Simulation summary

compound; space group; system; measured; theory; remark; result
orthorhombic AuVF4; Pmmn, #59; -; -; PBE+U; -; largest single-site spin moment (m_max) 1.890 μB
monoclinic Pt3Pd5Si8; Pm, #6; under +1.2% shear between [001] and [010]; -; r²SCAN; -; "DOS within ~0.4 eV of E_F 0.242 states/eV per atom; energy relative to the unstrained structure 0.571 meV atom⁻¹; shear stress 1.051 GPa"
trigonal Pb3SeTe2; P-3m1, #164; -; -; revTPSS; -; average volume per atom 32.3 A^3/atom
monoclinic Zn2Ta2O7; C2/m, #12; -; -; vdW-DF2; -; conduction-band effective mass 1.24 m₀
wurtzite ZnS; P63mc; -; shear modulus 33.3 GPa (single crystal), Young's modulus 87.3 GPa (single crystal), C11 122 GPa (single crystal, ultrasonic), C12 66.3 GPa, C13 45 GPa (wurtzite (2H), single crystal, 298 K), C33 140.8 GPa; MACE-MPA-0 (machine-learned potential); -; "shear modulus (VRH average) 30.85 GPa; polycrystalline Young's modulus (Hill) 80.44 GPa; elastic constant C11 113.4 GPa; elastic constant C12 54.41 GPa; elastic constant C13 37.47 GPa; elastic constant C33 129.9 GPa"
tetragonal Cu2GaAlTe4; I-4, #82; -; -; PBE; -; "mean nearest-neighbour distance 2.621 Å; unit cell dimension a 6.104 Å; lattice parameter c 12.15 Å; average nearest-neighbor distance at the 4-coordinate Te site 2.639 Å"
cubic TiWCo4; F-43m, #216; -; -; PET-OMat-S (machine-learned potential); -; average volume per atom 12.1 A^3/atom
tetragonal Y5Pd2Bi; I4/mcm, #140; -; -; PBEsol; doubtful: the average over energy may be far from the value at the Fermi level itself, and can even change the other way; DOS within ~0.4 eV of E_F 1.000 states/eV per atom
rhombohedral ordered Mg0.2Zn0.8Te; R3m, #160; -; -; SevenNet-l3i5 (machine-learned potential); -; average volume per atom 30.5 A^3/atom
orthorhombic Fe7Pd; Cmmm, #65; -; -; PET-OMat-S (machine-learned potential); without LO-TO splitting; highest optical phonon frequency at Γ 291 cm-1
cubic Cr3Si; Fm-3m, #225; biaxial ε_∥ = +2%, (110) plane; unstrained Cr3Si (Pm-3n): volume 11.81 Å³/atom (diffraction); PBEsol; doubtful; average volume per atom 11.6 A^3/atom
monoclinic MoTiCN; Pm, #6; -; -; MACE-MPA-0 (machine-learned potential); -; average volume per atom 9.9 A^3/atom